Relaxed structures from a DFT study of interstitial Pd in As2Te3 (C2/m)

They can include metastable forms and reference structures, such as a clean host or a free molecule. Learned potentials proposed many of the starting structures, and made any amorphous part.

A periodic cell (20 As, 1 Pd and 30 Te atoms, charge +4), relaxed in DD-RSH-CAM:
51
Lattice="-0.8559 0 9.9521 7.3066 -10.0542 0.0239 7.3066 10.0542 0.0239" pbc="T T T"
Te 12.726 -0.048 0.276
Te 5.432 2.014 0.393
Te 5.171 -6.181 0.479
Te 5.229 -1.98 0.486
Te 5.447 5.867 0.473
As 9.832 4.069 1.215
As 2.636 -1.791 1.349
As 10.171 -4.137 1.505
As 10.282 -0.285 1.481
As 2.947 2.099 1.468
Te 7.183 8.263 2.481
Te 7.515 -7.887 2.741
Te 7.296 4.212 2.726
Te 7.491 -4.085 2.802
Te 7.548 -0.098 2.852
Te 10.997 -2.11 3.41
Te 11.93 1.894 3.38
Te 3.328 -4.034 3.483
Te 3.404 -0.15 3.475
Te 3.677 3.998 3.462
Pd 9.777 3.475 3.762
As 8.063 6.299 4.09
As 0.865 0.002 4.174
As 8.501 -2.111 4.282
As 8.52 -5.924 4.43
As 8.404 1.636 4.657
As 12.478 0.436 5.533
As 5.511 1.882 5.783
As 5.377 -5.802 5.851
As 5.485 -2.023 5.921
As 5.424 5.868 5.88
Te 9.939 0.194 6.281
Te 2.94 1.906 6.541
Te 10.117 4.1 6.491
Te 10.183 -4.066 6.602
Te 2.945 -2.032 6.653
Te 6.231 -7.882 7.206
Te 6.375 3.839 7.356
Te 6.35 -0.024 7.469
Te 6.459 7.736 7.456
Te 6.268 -3.96 7.561
As 10.77 2.162 8.52
As 3.604 3.864 8.469
As 3.488 -3.811 8.634
As 3.578 0.012 8.575
As 11.168 -2.214 8.758
Te 8.065 6.24 9.386
Te 1.023 0.119 9.573
Te 8.419 -6.118 9.658
Te 8.509 -2.1 9.693
Te 8.268 1.971 9.656

A periodic cell (20 As, 1 Pd and 30 Te atoms, charge +1, atomic moments summing to 0.7 μB), relaxed in r2SCAN+rVV10 with forces of up to 0.12 eV/Å left:
51
Lattice="-0.8559 0 9.9521 7.3066 -10.0542 0.0239 7.3066 10.0542 0.0239" pbc="T T T"
Te 5.417 -6.117 0.342
Te 5.414 2.101 0.335
Te 5.344 6.043 0.329
Te 12.648 -0.008 0.352
Te 5.522 -2.01 0.453
As 10.078 -3.979 1.194
As 10.075 -0.037 1.198
As 2.863 1.978 1.26
As 10.173 4.056 1.29
As 3.067 -2.006 1.579
Te 7.578 -8.033 2.915
Te 7.45 -4.084 2.854
Te 7.449 0.064 2.855
Te 7.582 4.018 2.921
Te 7.577 8.044 2.932
Te 10.834 -2.011 3.155
Te 3.793 -4.055 3.43
Te 3.792 0.039 3.434
Te 11.148 1.999 3.448
Te 3.843 4.037 3.42
As 8.433 -2.012 4.253
As 1.323 0.028 4.341
As 8.617 -5.949 4.367
As 8.615 1.928 4.371
As 8.632 6.009 4.372
Pd 5.498 8.043 4.89
As 12.165 0.342 5.394
As 4.857 5.691 5.368
As 5.266 -5.987 5.716
As 5.269 1.971 5.718
As 5.24 -2.01 5.781
Te 9.881 -4.019 6.619
Te 9.884 0.003 6.626
Te 2.801 1.954 6.636
Te 2.786 -2.012 6.749
Te 10.108 4.087 6.659
Te 6.214 -8.115 7.091
Te 6.216 4.099 7.092
Te 6.237 -4.014 7.303
Te 6.24 -0.006 7.303
Te 6.415 8.047 7.352
As 11.27 -2.008 8.493
As 10.861 2.027 8.487
As 3.554 4.011 8.459
As 3.653 -4.008 8.637
As 3.654 -0.014 8.637
Te 8.318 -6.137 9.519
Te 8.35 -2.008 9.507
Te 8.319 2.116 9.519
Te 1.09 -0.037 9.7
Te 8.398 6.07 9.728

A periodic cell (20 As and 30 Te atoms), relaxed in HSE06 with forces of up to 0.13 eV/Å left:
50
Lattice="-0.8559 0 9.9521 7.3066 -10.0542 0.0239 7.3066 10.0542 0.0239" pbc="T T T"
Te 5.387 -6.032 0.324
Te 5.382 -2.009 0.302
Te 5.373 2.004 0.308
Te 5.384 6.034 0.317
Te 12.7 0 0.361
As 10.209 -4.016 1.438
As 2.898 -2.025 1.401
As 10.204 -0.006 1.408
As 2.889 2.002 1.415
As 10.2 4.006 1.425
Te 7.58 -4.041 2.847
Te 7.538 -0.003 2.774
Te 7.561 4.034 2.768
Te 7.58 8.048 2.838
Te 7.592 -8.039 2.868
Te 3.75 -4.034 3.359
Te 11.025 -1.995 3.375
Te 3.774 -0.003 3.362
Te 10.998 2.011 3.388
Te 3.776 4.038 3.355
As 8.543 2.004 4.222
As 8.65 -6.03 4.3
As 8.582 -1.996 4.251
As 1.347 -0.004 4.28
As 8.609 6.035 4.26
As 5.219 -6.034 5.742
As 5.15 -2.015 5.717
As 5.144 2.013 5.724
As 5.179 6.029 5.735
As 12.533 0.001 5.775
Te 10.038 -3.996 6.624
Te 2.712 -2.025 6.605
Te 10.081 0.01 6.623
Te 2.7 2.026 6.59
Te 10.086 4.007 6.633
Te 6.236 -8.037 7.219
Te 6.206 -4.011 7.189
Te 6.174 -0.004 7.173
Te 6.189 4.017 7.187
Te 6.219 8.034 7.21
As 3.556 -4.057 8.556
As 10.871 -1.999 8.592
As 3.564 -0.008 8.584
As 10.896 2.013 8.598
As 3.546 4.032 8.573
Te 8.4 2.014 9.649
Te 8.376 -6.029 9.678
Te 8.385 -1.999 9.662
Te 1.074 -0.001 9.677
Te 8.378 6.024 9.67

A periodic cell (20 As, 1 Pd and 30 Te atoms, charge +1, atomic moments summing to 0.7 μB), relaxed in r2SCAN+rVV10:
51
Lattice="-0.8559 0 9.9521 7.3066 -10.0542 0.0239 7.3066 10.0542 0.0239" pbc="T T T"
Te 5.407 -6.128 0.317
Te 12.63 -0.015 0.334
Te 5.409 2.106 0.32
Te 5.326 6.058 0.308
Te 5.537 -2.01 0.426
As 10.057 -3.991 1.21
As 10.052 -0.029 1.21
As 2.854 1.988 1.291
As 10.163 4.048 1.321
As 3.058 -2.004 1.564
Te 7.614 -8.052 2.935
Te 7.485 -4.092 2.903
Te 7.474 0.07 2.905
Te 7.617 4.037 2.943
Te 7.632 8.041 2.955
Te 10.884 -2.009 3.128
Te 3.864 -4.059 3.426
Te 3.856 0.044 3.429
Te 11.195 1.976 3.427
Te 3.894 4.057 3.403
As 8.507 -2.011 4.28
As 8.691 -5.953 4.393
As 1.387 0.028 4.351
As 8.685 1.929 4.396
As 8.703 6.006 4.383
Pd 5.488 8.046 4.928
As 12.152 0.329 5.411
As 4.848 5.706 5.384
As 5.192 -5.992 5.676
As 5.2 -2.007 5.721
As 5.199 1.978 5.683
Te 9.838 -4.034 6.586
Te 9.836 0.018 6.593
Te 2.742 1.951 6.634
Te 2.766 -2.008 6.738
Te 10.047 4.084 6.659
Te 6.171 -8.122 7.083
Te 6.174 4.107 7.087
Te 6.202 -4.022 7.234
Te 6.206 0.002 7.238
Te 6.409 8.043 7.373
As 11.241 -2.005 8.509
As 10.827 2.042 8.493
As 3.522 3.988 8.468
As 3.665 -3.991 8.633
As 3.665 -0.027 8.637
Te 8.286 -6.157 9.539
Te 8.35 -2.012 9.51
Te 8.287 2.136 9.54
Te 1.104 -0.039 9.72
Te 8.415 6.078 9.751

A periodic cell (20 As and 30 Te atoms), relaxed in DD-RSH-CAM:
50
Lattice="-0.8559 0 9.9521 7.3066 -10.0542 0.0239 7.3066 10.0542 0.0239" pbc="T T T"
Te 5.433 -6.05 0.335
Te 12.731 -0.011 0.344
Te 5.433 2.031 0.335
Te 5.426 6.045 0.32
Te 5.458 -2.01 0.355
As 10.223 -4.014 1.443
As 2.934 -2.01 1.448
As 10.22 -0.007 1.442
As 2.918 2.006 1.432
As 10.226 4.027 1.457
Te 7.639 -8.048 2.869
Te 7.632 -4.041 2.864
Te 7.632 0.019 2.865
Te 7.64 4.026 2.87
Te 7.643 8.043 2.853
Te 3.83 -4.025 3.406
Te 11.095 -2.011 3.395
Te 3.828 0.003 3.406
Te 11.138 2.01 3.408
Te 3.832 4.021 3.384
As 8.705 -6.028 4.349
As 8.654 -2.012 4.318
As 1.373 -0.009 4.311
As 8.705 2.006 4.349
As 8.683 6.04 4.337
As 5.127 -6.032 5.703
As 5.165 -2.01 5.725
As 12.391 0.015 5.699
As 5.131 2.013 5.705
As 5.085 6.02 5.675
Te 9.969 -4.026 6.652
Te 2.735 -2.01 6.663
Te 9.969 0.004 6.652
Te 2.698 1.999 6.652
Te 10.001 4.035 6.676
Te 6.154 8.044 7.129
Te 6.172 -8.057 7.155
Te 6.215 -4.035 7.175
Te 6.216 0.013 7.177
Te 6.173 4.038 7.157
As 3.639 -4.014 8.608
As 10.927 -2.01 8.611
As 3.641 -0.006 8.609
As 10.888 2.02 8.598
As 3.581 4.011 8.574
Te 8.387 -6.053 9.715
Te 8.39 -2.012 9.72
Te 1.115 -0.011 9.687
Te 8.387 2.03 9.716
Te 8.421 6.042 9.711
